First-principles data

Task: estimate the r2SCAN result for Ba1 In1 O6 Pr1 Ti1 in Pc, No. 7 (remark: 4f moments left out).
Answer: total magnetic moment per atom 0.00 Bohr magnetons per atom

Task: estimate the r2SCAN result for B4 Gd1 Ta1 in Pbam, No. 55 (remark: the magnetic order is undecided).
Answer: maximum local magnetic moment 6.97 Bohr magnetons, saturation magnetization 1.22 T, magnitude of the spin polarisation P at the Fermi energy 12 % and energy of the lowest non-ferromagnetic order relative to the ferromagnetic state 2 meV per magnetic atom

Q: What does the RPA on formation and cohesion (on r²SCAN's orbitals) give for Ca1 O4 Y2 in I-42d, No. 122?
A: The formation energy E_f at the RPA level is -3.62 eV atom⁻¹ and the E_coh (RPA) is 6.46 eV atom⁻¹.

Task: estimate the r²SCAN+rVV10 result for Hf1 O6 Rb2 Te1 in Fm-3m, No. 225.
Answer: crystal density 7.21 g cm⁻³, E_compound − E_competing phases -14 meV per atom and E_coh per atom 5.07 eV atom⁻¹

Task: estimate the r2SCAN result for Fe1 Si1 Ta4 in P4/mcc, No. 124.
Answer: total magnetic moment per atom 0.00 Bohr magnetons per atom

Task: estimate the r2SCAN result for the (01-15) face of Co3 Ge1 Mn2 in R-3m, No. 166.
Answer: surface energy γ 1.90 J m⁻²

Q: What does r²SCAN+U+rVV10 give for Ni1 O4 Sb2 in P2_1/c, No. 14?
A: The crystal density is 5.58 g cm⁻³.

Task: estimate the r²SCAN+rVV10 result for Sc2Te2Se in Immm.
Answer: formation energy per atom -1.57 eV atom⁻¹

Task: estimate the r²SCAN+U result for LiCuMg3Ni3O8 in C2/m.
Answer: formation energy per atom -1.90 eV atom⁻¹

Task: estimate the r²SCAN+U result for MnSi2B2O8 in P21/c.
Answer: V/N 10.2 Å³/atom

Task: estimate the PBEsol result for As4 Co3 Ga4 Mn1 O12 Sr8 in P-42m, No. 111.
Answer: crystal density 6.03 g cm⁻³, E_compound − E_competing phases 7 meV per atom and total density of states (TDOS) at EF 0.17 per eV per atom

Q: What does r²SCAN+rVV10 give for Ge1 In2 Te1 in I-42d, No. 122?
A: The total magnetic moment per atom is 0.00 Bohr magnetons per atom.

Task: estimate the r2SCAN result for B1 Ir2 Sn1 in Pmmn, No. 59.
Answer: elastic shear modulus 84 GPa and tensile modulus 222 GPa

Q: What does r2SCAN give for Al1 Fe4 Ge1 Si4 in P4/mmm, No. 123?
A: The incompressibility is 197 GPa.

Q: What does HSE06 give for YS2 in P21/c?
A: The theoretical E_gap is 3.26 eV.

Q: What does r²SCAN+rVV10 give for Ge3 Ir2 Te3 in R-3, No. 148?
A: The crystal density is 9.05 g cm⁻³, the E_compound − E_competing phases is -34 meV per atom and the E_coh per atom is 4.75 eV atom⁻¹.

Task: estimate the r2SCAN result for rutile-type tantalum dioxide.
Answer: V/N 11.7 Å³/atom
Measurements on TaO2 (I41/a) find a volume of 11.31 Å³/atom (diffraction).

Q: What does r²SCAN+rVV10 give for Cl1 S1 V1 in F-43m, No. 216?
A: The formation energy per atom is -1.43 eV atom⁻¹.

Task: estimate the r²SCAN+rVV10 result for Al1 Nb2 Sc1 Te6 in P1, No. 1.
Answer: formation energy per atom -0.71 eV atom⁻¹

Task: estimate the PBEsol+DMFT at 600 K with a fixed double counting, paramagnetic result for Nb2VO3 in P4/mmm (double counting: fixed, bands: pbesol, kelvin: 600).
Answer: Eg (DMFT, paramagnetic) 0.0 eV, mass renormalisation factor within DMFT 3.20, linear specific-heat coefficient γ (DMFT, per f.u.) 34.1 mJ/(mol K²), largest screened local moment along one axis from paramagnetic DMFT 1.44 Bohr magnetons and largest single-axis instantaneous local moment from dynamical mean-field theory 2.09 Bohr magnetons

Task: estimate the r²SCAN+U result for Ni2Fe2O5 in C2/m.
Answer: elastic shear modulus 76 GPa and tensile modulus 201 GPa

Task: estimate the r2SCAN result for Ti3Ge in Fm-3m.
Answer: crystal density 5.63 g cm⁻³, E_coh per atom 4.80 eV atom⁻¹ and total density of states (TDOS) at EF 0.437 per eV per atom

Task: estimate the r2SCAN result for Co2 Pt1 Sc1 in Pmmn, No. 59.
Answer: formation energy per atom -0.43 eV atom⁻¹

Q: What does r²SCAN+rVV10 give for Ga1 La3 P4 in Cmc2_1, No. 36?
A: The formation energy per atom is -1.44 eV atom⁻¹.